DFT results

Q: What does DFT-r2SCAN give for Sr$_2$La$_3$Ge$_3$ in P6$_3$/mcm, No. 193?
A: The calculated density is 5.33 g/cc and the D(E$_F$) is 0.07 per eV per atom.

Q: What does r²SCAN+U give for Co2O3 in C2/m?
A: The G-modulus is 63.4 GPa and the modulus of elasticity is 166 GPa.

Task: estimate the DFT-r2SCAN result for CuZrF$_6$ in I4/m, No. 87.
Answer: formation energy per atom -3.17 eV/atom

Q: What does r²SCAN+rVV10 give for Mn(OH)$_3$·H$_2$O in Pc, No. 7?
A: The formation energy per atom is -1.30 eV/atom.

Task: estimate the DFT-r2SCAN result for NaLu2PS2 in P-3m1.
Answer: cell volume per atom 21.5 Å^3/atom

As measured, NiSeO4 (Cmcm) has a density of 4.808 g/cm³ (NiSO4 type, 298 K, X-ray density, X-ray powder diffraction).
Q: What does r²SCAN+U give for NiSeO$_4$ in Cmcm, No. 63?
A: The calculated density is 4.77 g/cc.

Task: estimate the DFT-r2SCAN result for KIO$_4$ in I4$_1$/amd, No. 141.
Answer: total magnetic moment per atom 0.00 Bohr magnetons per atom

Task: estimate the DFT-r2SCAN result for La$_2$SiN$_3$H in Immm, No. 71.
Answer: formation energy per atom -1.21 eV/atom

Task: estimate the DFT-r2SCAN result for NaRhGe in I4/mmm.
Answer: total magnetic moment per atom 0.00 Bohr magnetons per atom

Q: What does r²SCAN+rVV10 give for Eu$_3$GeS$_4$Br$_2$ in R3, No. 146?
A: The total magnetic moment per atom is 2.10 Bohr magnetons per atom.

Q: What does r²SCANh give for Li$_4$NCl in R$\bar{3}$m, No. 166?
A: The total magnetic moment per atom is 0.00 Bohr magnetons per atom.

Q: What does DFT-HSE06 give for RbSnBr$_3$ in R3c, No. 161?
A: The calculated bandgap is 2.73 eV.

Task: estimate the r²SCAN+rVV10 result for ThCl$_2$F$_2$ in C2/m, No. 12.
Answer: G-modulus 15 GPa and modulus of elasticity 40 GPa

Task: estimate the DFT-HSE06 result for Tl$_3$AsS$_3$ in R3c, No. 161.
Answer: calculated bandgap 1.85 eV

Experiment gives HfIr3 (Pm-3m) a volume of 15.13 Å³/atom (diffraction).
Q: What does DFT-r2SCAN give for Cu3Au-type HfIr$_3$?
A: The cell volume per atom is 15.3 Å^3/atom.

In experiments on InGaP2 (phase not stated), the band gap is 1.83 eV (p-type layer in tandem cell).
Task: estimate the DFT-HSE06 result for chalcopyrite InGaP2 in I-42d.
Answer: calculated bandgap 2.04 eV

Q: What does r²SCAN+rVV10 give for CaPbFe2O6 in R32?
A: The total magnetic moment per atom is 0.00 Bohr magnetons per atom.

Q: What does r²SCAN+rVV10 give for Ba$_2$Ni$_5$O$_{10}$Br$_2$ in P$\bar{1}$, No. 2?
A: The calculated density is 4.59 g/cc, the ΔE vs. competing phases is 41 meV per atom and the cohesive energy per atom is 4.67 eV/atom.

Task: estimate the r²SCAN+U result for PbTiF$_6$ in Fm$\bar{3}$m, No. 225.
Answer: total magnetic moment per atom 0.00 Bohr magnetons per atom

Q: What does diffusion Monte Carlo on cohesion (with LDA's fixed nodes, against r²SCAN+rVV10) give for ICl3 in P-1?
A: The ΔE$_{coh}$ (DMC − DFT) is -0.20 eV/atom.

Task: estimate the DFT-r2SCAN result for MnPdGa in P63/mmc.
Answer: total magnetic moment per atom 1.35 Bohr magnetons per atom

Task: estimate the DFT-r2SCAN result for CsPH2 in Cmcm.
Answer: formation energy per atom -0.38 eV/atom

Task: estimate the HSE06+D3 result for TiCl$_2$ in R$\bar{3}$m, No. 166.
Answer: calculated bandgap 2.36 eV

Q: What does DFT-r2SCAN give for U$_2$Mn in P6/mmm, No. 191?
A: The formation energy per atom is -0.03 eV/atom.

Task: estimate the r²SCAN+rVV10 result for RbLuMg$_3$Se$_5$ in P6$_3$mc, No. 186.
Answer: Debye-averaged speed of sound 2.32 km/s, maximum sound velocity over all directions 4.39 km/s, minimum sound velocity over all directions 1.80 km/s, longitudinal acoustic impedance of the polycrystalline aggregate 17.8 MRayl and κ$_{min}$ (Cahill, 300 K) 0.48 W/(m K)

Task: estimate the DFT-r2SCAN result for Fe$_4$CoRhPd$_2$ in I4/mmm, No. 139.
Answer: calculated bandgap 0.00 eV

Task: estimate the DFT-r2SCAN result for NpIr$_2$Ge$_2$ in I4/mmm, No. 139 (remark: the magnetic order is undecided).
Answer: largest site-resolved magnetic moment 3.77 μB, magnetization 0.00 T, abs((N_↑ − N_↓)/(N_↑ + N_↓)) at E$_F$ 0.0 % and E(lowest non-FM order) − E(FM) -1.5 meV per magnetic atom

Q: What does r²SCAN+U+V give for KVMoF$_6$ in Pmmm, No. 47 (element: Mo)?
A: The mean Hubbard parameter U from r2SCAN linear-response calculations is 3.85 eV and the metal–ligand ⟨V⟩ (LR, r2SCAN) is 1.41 eV.

Task: estimate the DFT-r2SCAN result for CsCrCoP2 in I-4m2.
Answer: cell volume per atom 21.7 Å^3/atom

Task: estimate the r²SCAN+U result for FeF$_3$ in Pm$\bar{3}$m, No. 221.
Answer: relative volume change on filling with lithium -6.6 %, average Li intercalation voltage 3.32 V, average binding energy of interstitial Li 3.32 eV/atom, energy above the convex hull of competing phases when fully loaded with lithium 29 meV per atom and mean potential for lithium intercalation 3.32 V

Q: What does DFT-r2SCAN give for RhIrGa$_2$ in Fm$\bar{3}$m, No. 225?
A: The ΔE for Ga(s) release is 0.89 eV/atom.

Q: What does DFT-r2SCAN give for Au$_3$In$_2$Sn$_4$ in I$\bar{4}$m2, No. 119?
A: The calculated bandgap is 0.00 eV.